Q: What does DFT (PBEsol) give for α-Na2MoO4 (-1% [001] uniaxial strain)?
A: The mean atomic volume is 13.3 Å^3/atom.
Measurements on unstrained Na2MoO4 (Fd-3m) find a volume of 13.50 Å³/atom (298 K, diffraction).